Simulation summary

* Sb₄OSe₄Te (Cm), -1.5% biaxial strain in the (100) plane: SevenNet-0+D3(BJ) (machine-learned potential) volume 26.4 Å³/atom
* InCuSSe (R3m), +0.5% uniaxial strain along [11-20]: PBE volume 23.5 Å³/atom
* ordered K₀.₅Na₀.₅HTe (Pm), +1.2% uniaxial strain along [010]: GW (G0W0 from PBE) calculated VBM–CBM gap 3.74 eV
* KCdSb (P4/nmm), -1.5% uniaxial strain along [110]: PBEsol strain energy 0.793 meV atom⁻¹, axial stress under uniaxial loading (tensile positive) -0.562 GPa
* ordered Ge₀.₈Si₀.₂ (Imma): PET-OMat-S (machine-learned potential) volume 23.1 Å³/atom
* NaCl, at 1 GPa: r2SCAN T_m 1263 K [measured: NaCl (NaCl type, Fm-3m) at ambient pressure: melting point 1074 K]
* ordered Mg₀.₅Zn₀.₅O (Pmn2₁), +1.6% biaxial strain in the (001) plane: PBE lowest zone-center optical phonon frequency (negative if imaginary) 115.1 1/cm, orientationally averaged electronic relative permittivity ε_r,∞ 3.754, long-wavelength index of refraction (isotropic average) 1.937
* Ti₄O₅ (I4/m): revPBE density of electronic states g(E) within roughly 0.2 eV on either side of the Fermi level 0.449 states/eV per atom
* PbPd₂Lu₂ (P4/mbm): PBEsol density of electronic states g(E) within roughly 0.2 eV on either side of the Fermi level 0.538 states/eV per atom
* CdCl2-type NiCl₂ (R3̄m), -2% biaxial strain in the (0001) plane: vdW-DF-C09 m_h* (harmonic average over directions) 1.146 m_0, largest on-site spin moment 1.413 Bohr magnetons, strain energy 6.122 meV atom⁻¹, mean in-plane stress σ_∥ (positive = tensile) -2.679 GPa [measured: unstrained NiCl2 (R-3m): ordered moment 2.11 μB (for Ni)]
* MoSi2-type Au2Al (I4/mmm): PBE calculated VBM–CBM gap 0.00 eV [measured: Au2Al (phase not stated): band gap 0 eV (metallic, no gap)]
* Bi₄CuSnTe₈, two-dimensional crystal: PBEsol density of electronic states g(E) within roughly 0.2 eV on either side of the Fermi level 0.317 states/eV per atom